First-principles data

r²SCAN run on YSc5N6 in P-3m1 finished: ΔHf = -2.13 eV/atom
HSE run on CsZn2GaSe4 in I222 finished: average volume per atom = 32.2 Å^3/atom
GGA-PBEsol run on LiMgSeCl in R3m finished: low-frequency dielectric constant = 6.3
SCAN run on TaTiSi4 in F222 finished: density of states N(E) averaged over approximately EF ± 0.4 eV = 0.269 states/eV per atom
r²SCAN run on zinc-blende CdTe, uniaxially strained by +1.5% along [110] finished: lowest optical phonon frequency at Γ (imaginary shown as negative) = 134.0 cm^-1
GGA-PBEsol run on Sc3Ga in Pm-3m (remark: without LO-TO splitting) finished: highest-frequency Γ mode without LO–TO splitting = 262 cm^-1
TASK run on Ba2SnPbO6 in C2/m finished: mh* (harmonic average over directions) = 1.668 m_0
HSE run on IrO2 in P4_2/mnm, uniaxially strained by +2% along [100], zero transverse strain finished: density of states N(E) averaged over approximately EF ± 0.2 eV = 0.386 states/eV per atom, strain energy = 4.721 meV/atom, uniaxial normal stress (compression negative) = 7.120 GPa
r²SCAN run on Rb2BaSnI6 in R3 finished: low-frequency dielectric constant = 10.0
HSE run on Sr2CaLaIr in P4/mmm finished: calculated band-gap energy = 0.00 eV
PET-OMAD-S (machine-learned potential) run on wurtzite HgS in P6_3mc finished: ΔHf = -0.19 eV/atom [observed: HgS (phase not stated): formation enthalpy = -58.2 kJ/mol, or -0.302 eV/atom (298 K)]
WC run on Co2Zn2Si in P-3m1 finished: density of states N(E) averaged over approximately EF ± 0.2 eV = 0.582 states/eV per atom
PBEsol+SOC run on IrCo4 in R-3m finished: magnetic moment = 1.39 μ_B/atom
HSE run on Ba2As in I4/mmm, ε_biax = +3% in the (100) plane, all other strains zero finished: lowest optical phonon frequency at Γ (imaginary shown as negative) = -46.94 cm^-1
GGA-PBEsol run on Ba2N2F in C2/c, biaxial ε∥ = -1%, (001) plane finished: lowest optical phonon frequency at Γ (imaginary shown as negative) = 68.70 cm^-1
GGA-PBEsol run on LaGe in Pnma finished: ρ = 6.784 g/cm³, average nearest-neighbor distance = 2.895 Å, lattice parameter a = 8.408 Å, lattice constant b = 4.082 Å, c lattice constant = 6.034 Å, mean distance between the germanium site and the 2 closest atoms = 2.657 Å [observed: a = 8.488, b = 4.128, c = 6.122 Å (on the paper's own axes)]